Tb4Si2O7S3 (I41/amd): calculated and measured properties

### Volume
| source | value | notes |
|---|---|---|
| DFT-r2SCAN | 14.62 Å³/atom | calculated |
| lab | 14.74 Å³/atom | diffraction |